First-principles data

| formula | symmetry | system | measured | theory | result |
|---|---|---|---|---|---|
| Mg$_2$Ti$_5$ReN$_8$ | Immm | - | - | DFT (r2SCAN) | calculated bandgap 0.0 eV |
| TiNbC | P3m1 | - | - | DFT (r2SCAN) | ΔE$_f$ -0.6 eV per atom |
| CuVMo$_2$N$_4$ | P$\bar{6}$m2 | - | - | DFT (r2SCAN) | density 7.46 g/cc; energy relative to competing phases 17 meV/atom; atomization energy per atom 5.52 eV per atom; D(E$_F$) 0.18 per eV per atom |
| ClO$_3$F | R3m | - | - | hybrid DFT (HSE06) | calculated direct band gap 6.94 eV |
| Ag2S | Pn-3m | (311) surface | - | DFT (r2SCAN) | surface energy γ 0.3 J m-2 |
| YSb$_3$S$_4$Br$_4$ | Pm | - | - | DFT (r2SCAN) | ΔE$_f$ -0.9 eV per atom |
| ZrIrGa$_2$ | Cmcm | - | - | DFT (r2SCAN) | volume 17 Å^3/atom |
| zinc diphosphide | P2$_1$/c | - | ZnP2 (β, monoclinic, P21/c): density = 3.55 g/cm³ | DFT (r2SCAN) | density 3.61 g/cc; energy relative to competing phases 25 meV/atom; atomization energy per atom 3.05 eV per atom |
| iron(III) oxide | C2/m | - | Fe2O3 (R-3c): volume = 10.04 Å³/atom (diffraction) | r²SCAN+U | volume 11 Å^3/atom |
| Tl2ScSbSe4 | R-3m | - | - | r²SCAN+rVV10 | magnetization M 0.0 μB/atom |
| Sb$_2$O$_3$(SO$_4$)$_2$ | R32 | (0001) surface plane | - | r²SCAN+rVV10 | semilocal ionization energy 9.66 eV; semi-local DFT electron affinity (EA) 6.62 eV |
| Rb$_2$Nb$_{34}$Sb$_9$Te$_4$I$_2$ | Imm2 | - | - | r²SCAN+rVV10 | volume 22 Å^3/atom |
| Ba5Bi2Te2 | R3 | - | - | r²SCAN+rVV10 | magnetization M 0.0 μB/atom |
| reidite-type hafnium silicate | - | $\mathrm{Ne_{i}}$ defect | - | r²SCAN, against HSE06's band edges | E$_A$ − E$_V$ 6.17 eV; distance of the deepest charge transition level from the closer band edge 0.56 eV |
| ThZrO$_4$ | P2/c | - | - | r²SCAN0 | calculated bandgap 7.2 eV |
| Ag$_3$TaO$_4$ | C2/c | - | - | DFT (r2SCAN) | density 7.92 g/cc; energy relative to competing phases 22 meV/atom; atomization energy per atom 4.92 eV per atom |
| Sr16Ca7AlW7SbO48 | P1 | - | - | r²SCANh | magnetization M 0.0 μB/atom |
| Al$_{13}$O$_{20}$ | C2/m | $\mathrm{He_{i}}$ defect | - | DFT (r2SCAN) | He binding energy (one added atom) -0.45 eV; relaxation volume Ω$_{rel}$ of an interstitial helium atom 2.3 Å3; change in total cell magnetisation on addition of one helium atom 0.00 Bohr magnetons |
| ZrTiNi2Ge2 | P-4m2 | - | - | DFT (r2SCAN) | volume 16 Å^3/atom |
| Sc$_3$TiC$_2$ | Pmma | - | - | DFT (r2SCAN) | calculated bandgap 0.0 eV |
| tellurium dioxide | Pbcn | - | TeO2 (P41212): optical gap = 3.5 eV | hybrid DFT (HSE06) | calculated bandgap 3.4 eV |
| K16Mg15AlTe16SCl15 | P1 | no spin | - | r²SCAN+rVV10 | density 3.15 g/cc; atomization energy per atom 3.30 eV per atom |
| La$_2$YMgO$_5$Cl | Pcca | - | - | r²SCAN+rVV10 | modulus of rigidity (G) 41 GPa; modulus of elasticity 109 GPa |
| 1T-tin diselenide | P$\bar{3}$m1 | - | smallest direct gap = 1.62 eV (CdI2 type, single crystal, 300 K, forbidden direct transitions, optical absorption edge), band gap = 1.0 eV (1T layered hexagonal (trigonal), optical absorption) | hybrid DFT (HSE06) | calculated direct band gap 1.85 eV; calculated band gap including spin-orbit coupling 1.21 eV |
| ordered Hg$_{0.8}$Cd$_{0.2}$Te | P2$_1$ | - | - | r²SCAN+rVV10 | volume 37 Å^3/atom |
| RbY3F10 | Fm-3m | - | - | r²SCAN+rVV10 | modulus of rigidity (G) 48 GPa; modulus of elasticity 124 GPa |
| Ni13Pd2 | P-1 | (21-3) surface | - | DFT (r2SCAN) | surface energy γ 1.9 J m-2 |
| Be$_4$GeAs$_4$ | P$\bar{4}$3m | - | - | DFT (r2SCAN) | volume 17 Å^3/atom |
| LaNi$_2$Zn$_3$ | P6/mmm | (30$\bar{3}$1) surface plane | - | RPBE | adsorption energy of intact N$_2$ (RPBE) -0.59 eV |
| Lu2YC | P63mc | - | - | r²SCAN+D4 | bulk elastic modulus 62 GPa |
| Y2ScPd3 | Cmcm | interstitial H | - | DFT (r2SCAN) | H binding energy (one added atom) 0.32 eV; relaxation volume Ω$_{rel}$ of an interstitial hydrogen atom 1.3 Å3; change in total cell magnetisation on addition of one hydrogen atom 0.00 Bohr magnetons |
| BeThSiO$_5$ | P2$_1$/c | - | - | DFT (r2SCAN) | volume 12 Å^3/atom |